crystal; symmetry; case; experiment; functional; remark; result
antipovite (Cu5O2(PO4)2); -; -; -; r²SCAN+U; -; net magnetic moment 0.00 μB/atom
BiCd2SbO6; R3, no. 146; -; -; r²SCANh; -; net magnetic moment 0.00 μB/atom
TlMnTeO6; P312, no. 149; -; -; r2SCAN; -; "density 6.86 g/cm³; energy above competing phases 34 meV/atom; cohesive energy 4.04 eV/atom; states at Fermi level 0.22 per eV per atom"
Ba3Fe2O6; I4/mmm, no. 139; -; -; r²SCAN+rVV10; -; net magnetic moment 0.00 μB/atom
In4Sn3O12; P-1; -; "In4Sn3O12 (R-3): optical gap 3.5 eV (rough estimate from transmission spectrum, degenerate n-type sputtered film, optical transmission); In4Sn3O12 (alloy, R-3): optical gap 3.8 eV (film, UV absorption edge); In4Sn3O12 (rhombohedral, fluorite-related, R-3): density 7.3 g/cm³ (theoretical (X-ray) density)"; HSE06; -; "computed least direct gap 2.86 eV; computed band gap with spin-orbit coupling 2.83 eV; density 7.27 g/cm³; energy above competing phases 46 meV/atom"
InAlN2; Pmc21, no. 26; (100) facet; -; r2SCAN; -; surface energy 1.85 J/m2
Bi2SbTe3; P-3m1; -; -; HSE06 with spin-orbit coupling; -; computed band gap 0.00 eV
HfTa3C4; Pm-3m, no. 221; -; -; LDA; -; formation energy -0.79 eV/atom
DyBi3O6; R-3, no. 148; -; -; r2SCAN; 4f moments left out; net magnetic moment 0.00 μB/atom
Ni3Bi2S2; C2/m, no. 12; (001) facet, treated as non-magnetic; -; r2SCAN; -; surface energy 0.25 J/m2
AgIn2AsS2; I-4m2, no. 119; F_i; -; the study of a defect (r²SCAN+rVV10, against HSE06's band edges); -; "defect's formation energy in mid-gap, under the growth that favours it 1.09 eV; interstitial's formation energy in mid-gap, from its element -2.46 eV"
HfCuSi2; P4/nmm, no. 129; -; -; r2SCAN; -; bulk modulus 143 GPa
La2MgPtO6; P21/c; (11-3) surface; -; r2SCAN; -; surface energy 1.53 J/m2
SmBiTe3; R3m, no. 160; -; -; HSE06+D3; -; "density 7.53 g/cm³; energy above competing phases 71 meV/atom"
AgIn3Sb2Te2; P-4m2, no. 115; -; -; r2SCAN; -; formation energy -0.30 eV/atom
CaPdSi; P21/c, no. 14; compare: mixture; -; RPBE against the same mixture relaxed again; -; energy in RPBE above the mixture of its competing phases 4 meV per atom
Cu3TiO6; C2/m; -; -; r2SCAN; -; net magnetic moment 0.00 μB/atom
Y6FeBi2; P-62m; (10-10) surface; -; r2SCAN; -; surface energy 0.83 J/m2
YB2C2; P4/mbm, no. 127; -; bulk modulus 116 GPa (polycrystal); r2SCAN; -; bulk modulus 185 GPa
ScRuB2; Pnma, no. 62; (101) facet; -; r2SCAN; -; work function 2.94 eV
MgZr2Ag; P4mm, no. 99; -; -; r2SCAN; -; bulk modulus 78 GPa
Cu2InAlTe2Se2; C2, no. 5; -; -; HSE06; -; computed band gap 1.29 eV
kesterite Cu2MgSnSe4; -; -; -; an optimally tuned hybrid (PBE-based); -; "tuned share of exact exchange at short range 24.6 %; spread of the Wannier function that it's tuned on 4.75 Å²"
delafossite CuFeO2; R-3m, no. 166; -; -; r²SCAN+U (on a learned potential's structures, which DFT didn't relax again where its forces were small, with any size correction from that potential's own relaxations); here with no correction for the supercell's size; migration barrier for O by vacancies along the easiest path 0.70 eV
BaIn2Te4; Cccm; -; -; HSE06+D3; -; formation energy -0.91 eV/atom
Zn16Hf15MoO48; P1, no. 1; -; -; r2SCAN; the magnetic order is undecided; "largest atomic moment 1.05 μB; magnetisation 0.02 T; lead of parallel spins over the best other order 0.0 meV per magnetic atom"
sillenite-type Bi12SiO20; -; -; band gap 3.25 eV (single crystal, spectroscopic ellipsometry); HSE06; -; computed band gap 3.61 eV
CuMgO2; Cmme, no. 67; -; -; r2SCAN; -; bulk modulus 161 GPa
SrHf3N4; P63/mmc, no. 194; -; -; r2SCAN; -; "shear modulus 147 GPa; Young's modulus 358 GPa"
CaRu2B2C; I4/mmm; -; -; r2SCAN; -; formation energy -0.16 eV/atom
Pd5GaAs; P4/mmm, no. 123; (111) facet; -; r2SCAN; -; surface energy 1.45 J/m2
ScGa31O48; R3, no. 146; -; -; B3LYP; -; formation energy -2.00 eV/atom